MACE-MPA-0 (machine-learned potential) run on orthorhombic BiY2SbO7 (Imma, orthorhombic) finished: softest optical mode frequency at q = 0 (negative if unstable) = -67.37 cm-1
GGA-PBEsol run on trigonal VSi2C2Sn (P3m1, trigonal) finished: cell volume per atom = 13.7 Å³/atom
r²SCAN run on monoclinic CrCoSrF7 (C2, monoclinic) finished: largest local magnetic moment (spin contribution) = 2.860 μB
RPBE run on rhombohedral GaIn3O6 (R3, rhombohedral), +2.4% uniaxial strain along [0001], other dimensions held finished: calculated smallest direct gap = 1.211 eV
MACE-MPA-0 (machine-learned potential) run on tetragonal Al2CoRu (I4mm, tetragonal) finished: ΔEf = -0.64 eV per atom
GGA-PBE run on YNi2B2C (I4/mmm), at 6 GPa finished: lattice parameter a = 3.510 Å, cell parameter along the c axis = 10.29 Å, calculated density = 6.286 g/cm^3, average nearest-neighbor distance = 1.845 Å, distance from boron to the closest atom in its first coordination shell = 1.486 Å, first-shell B bond distance (max.) = 1.486 Å [experimental value: YNi2B2C (I4/mmm) at ambient pressure: a = 3.533 Å (298 K)]
GGA-PBE run on HfTiO4 (P21) finished: distance from titanium to the closest atom in its first coordination shell = 1.873 Å, first-shell Ti bond distance (max.) = 2.250 Å
r²SCAN run on tetragonal Ga2Te5 (digallium pentatelluride) (I4/m, tetragonal) finished: cell volume per atom = 32.8 Å³/atom
r2SCAN+rVV10 run on orthorhombic Co2RhRu (Cmmm, orthorhombic) finished: near-Fermi-level density of states (DOS, window half-width ≈ 0.2 eV) = 1.032 states/eV per atom, average electron speed at the Fermi level = 3.349 10⁵ m/s, spin polarisation near the Fermi level = -18.73 %, largest local magnetic moment (spin contribution) = 2.079 μB
PBE+D3(BJ) run on tetragonal CuSr2O2Br2 (I4/mmm, tetragonal) finished: cell volume per atom = 19.5 Å³/atom [experimental value: volume = 19.50 Å³/atom (diffraction)]
MACE-MPA-0 (machine-learned potential) run on trigonal SnHfSr2Te6 (P-3m1, trigonal), at 3 GPa finished: cell volume per atom = 31.3 Å³/atom
GGA-PBEsol run on monoclinic NiCoRu (Cm, monoclinic), +2.4% biaxial strain in the (100) plane (remark: doubtful) finished: net magnetization = 0.60 μB/atom
GGA-PBE run on hexagonal FeReAs (P-62m, hexagonal), at 7.5 GPa finished: net magnetization = 0.09 μB/atom
r²SCAN run on boron carbide (B13C2), -0.75% biaxial strain in the (10-10) plane finished: cell parameter along the c axis = 12.00 Å, calculated density = 2.485 g/cm^3, average nearest-neighbor distance = 1.627 Å, distance from carbon to the closest atom in its first coordination shell = 1.432 Å, first-shell C bond distance (max.) = 1.603 Å, ε⊥ (normal to the (10-10) plane) = 0.272 % [experimental value: unstrained B13C2 (rhombohedral, R-3m): a = 5.67, c = 12.19 Å (hexagonal axes); unstrained B6.5C (alloy, R-3m): density = 2.44 g/cm³ (X-ray)]
PET-OMat-S (machine-learned potential) run on monoclinic WTiO5 (Pm, monoclinic) finished: softest optical mode frequency at q = 0 (negative if unstable) = -362.1 cm-1
GGA-PBE run on rhombohedral Nb2Li16N8O (R-3, rhombohedral), +1.5% biaxial strain in the (11-20) plane finished: elastic strain energy = 2.121 meV per atom, average in-plane stress (tensile positive) = 2.343 GPa
r²SCAN run on orthorhombic Hf2GeNbO8 (Pmm2, orthorhombic), on the lattice of Hf2ZrNbO8 (remark: doubtful) finished: near-Fermi-level density of states (DOS, window half-width ≈ 0.4 eV) = 0.201 states/eV per atom
GGA-PBEsol run on monoclinic Na4GeO3 (Cc, monoclinic) finished: ΔEf = -1.46 eV per atom
EAM (force field) run on ZrCu (Pm-3m) (remark: without LO-TO splitting) finished: highest Γ-point phonon frequency = 218 cm-1
GGA-PBE run on Ga4PAs2Sb (Pm), -2.4% biaxial strain in the (001) plane finished: elastic strain energy = 12.28 meV per atom, average in-plane stress (tensile positive) = -3.325 GPa
GGA-PBE run on tetragonal Co2TaTi (P4/mmm, tetragonal) finished: cell volume per atom = 13.5 Å³/atom
GGA-PBE run on tetragonal NaOH (sodium hydroxide) (P4/nmm, tetragonal) finished: cell volume per atom = 14.8 Å³/atom [experimental value: NaOH (P21/m): volume = 10.98 Å³/atom (diffraction)]
LDA run on trigonal V3Ti3C4 (P3m1, trigonal) finished: spin polarisation near the Fermi level = 14.83 %
PET-OMat-S (machine-learned potential) run on tetragonal GaInCdSe4 (I-4, tetragonal), -1.5% biaxial strain in the (110) plane finished: elastic strain energy = 2.644 meV per atom, average in-plane stress (tensile positive) = -1.011 GPa
HSE run on MnMgSSe, sheet (remark: not the ground state) finished: net magnetization = 1.25 μB/atom
r²SCAN run on cubic InTa4Te4Se4 (F-43m, cubic) (remark: doubtful) finished: near-Fermi-level density of states (DOS, window half-width ≈ 0.4 eV) = 0.408 states/eV per atom
MS2 run on rhombohedral Zn4S3Se (R3m, rhombohedral) finished: calculated band-gap energy = 1.80 eV
SevenNet-l3i5 (machine-learned potential) run on tetragonal Al3PAs2 (I-4m2, tetragonal), on the lattice of Ga3PAs2 finished: bulk elastic modulus = 72 GPa
SevenNet-0 (machine-learned potential) run on L10 FePt (P4/mmm), -1.6% biaxial strain in the (001) plane finished: cell volume per atom = 13.8 Å³/atom [experimental value: unstrained FePt (P4/mmm): volume = 13.80 Å³/atom (diffraction)]
r²SCAN run on orthorhombic TiHfN (Pmn21, orthorhombic), +1.6% uniaxial strain along [010] finished: near-Fermi-level density of states (DOS, window half-width ≈ 0.2 eV) = 0.430 states/eV per atom, elastic strain energy = 1.653 meV per atom, tension-positive uniaxial stress = 2.296 GPa
PBE+D3(BJ) run on epsilon-indium monoselenide, -2% biaxial strain in the (0001) plane (remark: without LO-TO splitting) finished: highest Γ-point phonon frequency = 232 cm-1 [experimental value: unstrained InSe (P-6m2): highest zone-centre phonon = 226 cm⁻¹ (Raman scattering)]
GGA-PBEsol run on monoclinic Ga4B3P7 (Cm, monoclinic), +1.5% uniaxial strain along [001] finished: electron effective mass m* = 0.32 m0